VMnPSb (P3m1) (pressure: 2 GPa) was studied in PBEsol, where its a equals 3.208 Å, its cell length c equals 6.661 Å, its density ρ equals 7.232 g/cm³ and its mean distance to the closest neighbouring atom equals 2.392 Å.
Al3CuPtTi (Amm2) (pressure: 6 GPa) was studied in r2SCAN, where its a equals 3.855 Å, its b-axis length equals 3.661 Å, its cell length c equals 11.85 Å, its density ρ equals 7.693 g/cm³, its mean distance to the closest neighbouring atom equals 2.647 Å and its shortest Al–neighbor distance in the first coordination shell equals 2.625 Å.
SnZrSr2O6 (I4/m) was studied in PBEsol, where its a equals 5.720 Å, its cell length c equals 8.258 Å, its density ρ equals 5.915 g/cm³ and its mean distance to the closest neighbouring atom equals 2.169 Å.
Within PBE, Sn2CuAg (P-3m1) is found to have an a of 4.288 Å, a cell length c of 5.437 Å, a density ρ of 7.843 g/cm³ and a mean distance to the closest neighbouring atom of 2.726 Å.
Within PBE, RhCu2Al6 (C2/m) (+1% uniaxial strain along [100]) is found to have an a of 8.261 Å, a b-axis length of 5.913 Å, a cell length c of 6.601 Å, a density ρ of 4.337 g/cm³, a mean distance to the closest neighbouring atom of 2.509 Å and a shortest Al–neighbor distance in the first coordination shell of 2.494 Å.
CaH12O6Br2 (P321) was studied in PBEsol, where its a equals 8.011 Å, its cell length c equals 3.943 Å, its density ρ equals 2.333 g/cm³ and its mean distance to the closest neighbouring atom equals 1.189 Å. Experimentally, it has a = 8.164, c = 4.016 Å (diffraction) and a density of 2.295 g/cm³.
Al2MnLa (P4/mmm) was studied in PBEsol, where its a equals 3.049 Å, its cell length c equals 7.639 Å, its density ρ equals 5.793 g/cm³ and its mean distance to the closest neighbouring atom equals 2.667 Å.
Within PBEsol, Mo2WN3 (P-3m1) (+1% equibiaxial strain in (0001)) is found to have an a of 2.858 Å, a cell length c of 16.96 Å, a density ρ of 11.57 g/cm³, a mean distance to the closest neighbouring atom of 2.167 Å, a shortest N–neighbor distance in the first coordination shell of 2.162 Å and a longest N bond length in the first coordination shell of 2.187 Å.
AlGa3P2As2 (R3m) was studied in PBE, where its a equals 3.976 Å, its cell length c equals 38.98 Å, its density ρ equals 4.180 g/cm³ and its mean distance to the closest neighbouring atom equals 2.415 Å.
GeF2 (Pnma) (-1.5% equibiaxial strain in (010)) was studied in PBE+D3(BJ), where its a equals 8.297 Å, its b-axis length equals 5.383 Å, its cell length c equals 4.295 Å, its density ρ equals 3.830 g/cm³, its mean distance to the closest neighbouring atom equals 1.906 Å and its shortest Ge–neighbor distance in the first coordination shell equals 1.858 Å. In experiments on unstrained GeF2 (orthorhombic, P212121), the density is 3.64 g/cm³ (298 K).
Within PBEsol, Pb (Fm-3m) is found to have an a of 4.925 Å, a density ρ of 11.52 g/cm³ and a mean distance to the closest neighbouring atom of 3.482 Å. Experimentally, it has a = 4.949 Å (fcc) and a density of 11400 kg/m³ (annealed).
Within PBEsol, GeSiN2O (P21) is found to have an a of 5.373 Å, a b-axis length of 4.988 Å, a cell length c of 5.389 Å, a density ρ of 3.725 g/cm³, a mean distance to the closest neighbouring atom of 1.699 Å and a lattice parameter β (conventional cell) of 116.7 degrees.
PtGe2 (Pnnm) (-0.5% equibiaxial strain in (100)) was studied in PBE, where its a equals 5.858 Å, its b-axis length equals 6.250 Å, its cell length c equals 2.965 Å, its density ρ equals 10.41 g/cm³, its mean distance to the closest neighbouring atom equals 2.528 Å and its shortest Pt–neighbor distance in the first coordination shell equals 2.528 Å. Measurements on PtGe2 (Pnnm) find a = 5.779, b = 6.197, c = 2.914 Å (diffraction, on the paper's own axes).
IrPt2NiSi2 (R-3m) was studied in LDA, where its a equals 3.363 Å, its cell length c equals 26.55 Å, its density ρ equals 13.35 g/cm³ and its mean distance to the closest neighbouring atom equals 2.386 Å.
Within PBE, Ti2HfN3 (I4/mmm) (+2.25% equibiaxial strain in (001)) is found to have an a of 3.161 Å, a cell length c of 13.00 Å, a density ρ of 8.087 g/cm³, a mean distance to the closest neighbouring atom of 2.103 Å, a shortest Hf–neighbor distance in the first coordination shell of 2.190 Å and a longest Hf bond length in the first coordination shell of 2.235 Å.
Within LDA, K5AuPAs (P63mc) is found to have an a of 5.530 Å, a cell length c of 18.59 Å, a density ρ of 3.362 g/cm³ and a mean distance to the closest neighbouring atom of 2.891 Å.
CsCl-type FeCo (pressure: 3 GPa) was studied in PBEsol, where its a equals 2.799 Å, its density ρ equals 8.695 g/cm³, its mean distance to the closest neighbouring atom equals 2.424 Å, its shortest Co–neighbor distance in the first coordination shell equals 2.424 Å, its longest Co bond length in the first coordination shell equals 2.424 Å and its relative volume change equals -1.315 %. When FeCo (wairauite, Pm-3m) at ambient pressure is measured, a = 2.856 Å and the density is 8.23 g/cm³ (calculated from X-ray cell).
Al5In3Sb8 (Cm) (+1% equibiaxial strain in (010)) was studied in PBEsol, where its a equals 29.40 Å, its b-axis length equals 4.429 Å, its cell length c equals 7.762 Å, its density ρ equals 4.793 g/cm³, its mean distance to the closest neighbouring atom equals 2.703 Å and its shortest Sb–neighbor distance in the first coordination shell equals 2.664 Å.
Within PBE+D3(BJ), Mo4S5Se3 (Cm) is found to have an a of 25.25 Å, a b-axis length of 3.196 Å, a cell length c of 5.533 Å, a density ρ of 5.955 g/cm³, a mean distance to the closest neighbouring atom of 2.431 Å and a lattice parameter β (conventional cell) of 102.6 degrees.
FeHo2C4 (Ibam) was studied in PBE, where its a equals 7.452 Å, its b-axis length equals 9.565 Å and its cell length c equals 5.012 Å.
Al3In2As5 (R3m) (-4.5% equibiaxial strain in (0001)) was studied in PBEsol, where its a equals 3.945 Å, its cell length c equals 52.01 Å, its density ρ equals 4.870 g/cm³, its mean distance to the closest neighbouring atom equals 2.453 Å, its shortest As–neighbor distance in the first coordination shell equals 2.430 Å and its longest As bond length in the first coordination shell equals 2.613 Å.
AlGaInP3 (P3m1) was studied in PBEsol, where its a equals 3.952 Å, its cell length c equals 9.723 Å, its density ρ equals 3.844 g/cm³, its mean distance to the closest neighbouring atom equals 2.386 Å, its shortest Ga–neighbor distance in the first coordination shell equals 2.365 Å and its longest Ga bond length in the first coordination shell equals 2.401 Å.
Within PBEsol, Co2PdNiGe4 (Pm) (-1% uniaxial strain along [010]) is found to have an a of 5.357 Å, a b-axis length of 3.369 Å, a cell length c of 6.014 Å, a density ρ of 8.774 g/cm³, a mean distance to the closest neighbouring atom of 2.344 Å and a shortest Ni–neighbor distance in the first coordination shell of 2.362 Å.
Within PBEsol, AlGa3N4 (Cm) (-2.4% [001] uniaxial strain) is found to have an a of 11.62 Å, a b-axis length of 3.191 Å, a cell length c of 5.345 Å, a density ρ of 5.513 g/cm³, a mean distance to the closest neighbouring atom of 1.910 Å and a shortest N–neighbor distance in the first coordination shell of 1.882 Å.